PET-MAD-S 1.6 (machine-learned potential) gives the (100) surface of GaIn4Sb5 [Imm2] (4.6 Å film) a surface energy of 0.41 J/m2.

PET-MAD-S 1.6 (machine-learned potential) predicts that CsKSnCl6 [F-43m] has a bulk modulus of 13 GPa.

MACE-MPA-0 (machine-learned potential) gives the (11-20) surface of ZnSiN2 [P3m1] (9.1 Å film) a surface energy of 0.95 J/m2.

r2SCAN+D3(BJ) predicts that a sheet of LaOBiS2 [P4/nmm] (2 layers) (remark: doubtful: it includes the strain energy of another functional's geometry) has a cleavage energy of 0.61 J/m2.

HSE03 gives Sb2Te3 [Pnma] a calculated smallest direct gap of 0.618 eV.

HSE06@PBE gives AlGa2P3 [Imm2] a calculated smallest direct gap of 2.689 eV.

MACE-MPA-0 (machine-learned potential) predicts that BiCrO3 [R32] has an elastic constant C44 of 40.95 GPa, a Poisson's ratio (Hill average) of 0.373, a longitudinal speed of sound in a polycrystal of 5.109 km/s, a transverse speed of sound in a polycrystal of 2.301 km/s and an elastic Debye temperature of 325.0 K.

Experiment gives the (110) surface of InP (F-43m) an ionisation energy of 5.69 eV ((110) face, photoelectric threshold). PBE+D3(BJ) gives the (110) surface of InP (10.5 Å film) an ionization energy of 5.19 eV.

DFT (PBEsol) predicts that ZrSeTe [P3m1] has a density of states within about 0.2 eV of the Fermi level of 0.266 states/eV per atom and a mean Fermi velocity of 4.433 10⁵ m/s.

SCAN gives the (110) surface of zinc-blende BP (9.6 Å film) an electron affinity of 5.06 eV.

DFT (PBE) predicts that the (010) surface of ZrNiSi2 [Pmn21] (17.2 Å film) has a work function of 3.30 eV.

DFT (PBEsol) gives the (010) surface of In2MgSb [Cm] (6.2 Å film) a work function of 4.10 eV.

DFT (PBEsol) predicts that the point defect Cu_Mn in MnMg [Pm-3m] (1 in 16) has a substitution energy of -0.69 eV.

PET-OMat-S+D3(BJ) (machine-learned potential) predicts that a neutral Mn-on-Bi antisite in a sheet of MnBi2Te4 (28-atom cell, from the pure elements) has a defect formation energy of 0.16 eV.

As measured, CuSe2 (Pnnm) has a = 5.023, b = 6.196, c = 3.747 Å (diffraction, on the paper's own axes). DFT (PBEsol) predicts that CuSe2 [Pnnm] has a lattice constant a of 4.987 Å, a lattice constant b of 6.106 Å, a lattice constant c of 3.727 Å, a density of 6.481 g/cm³, a mean distance to the nearest neighbour of 2.415 Å and a shortest distance between two atoms of 2.363 Å.

MACE-MPA-0 (machine-learned potential) predicts that the point defect In_Li in PtMg2Li [R-3m] (under +2% of biaxial strain in the (111) plane, 1 in 8) has a substitution energy of 0.51 eV.

When EuS (Fm-3m) is measured, the optical gap is 1.65 eV (rock salt, 4f-5d transition). PW91 predicts that EuS [Fm-3m] has a calculated band gap of 0.00 eV.

DFT (PBEsol) predicts that the point defect Fe_Ta⁰ in Fe2Ta [Fd-3m] (24-atom cell) (remark: doubtful) has a net spin moment of the cell of 23.61 μB.

DFT (LDA) predicts that Ca2SbCl [P3m1] (remark: doubtful) has a mean electronic relative permittivity of 5.763 and a long-wavelength refractive index (mean over directions) of 2.401.

DFT (r2SCAN) gives In2Al2CdMgS8 [Imm2] a density of 3.826 g/cm³, a mean distance to the nearest neighbour of 2.469 Å, a lattice constant a of 7.367 Å, a lattice constant b of 7.517 Å, a lattice constant c of 10.61 Å and a mean distance from In to its 6 nearest neighbours of 2.604 Å.

DFT (r2SCAN) gives Pb2HfTiO6 [I4mm] a calculated widest gap near the Fermi level of 2.678 eV and a calculated gap between filled and empty levels of 2.678 eV.

PBE0 gives Bi2Cd2S4IBr [Cm] a calculated band gap of 3.19 eV.

RPBE predicts that the (0001) surface of corundum V2O3 (7.1 Å film) has a net moment of 0.67 μB/atom.

vdW-DF-C09 gives a (110) thin film of PtVSi (about 8 Å thick (on the ordered crystal's own axes)) a net moment of 0.26 μB/atom.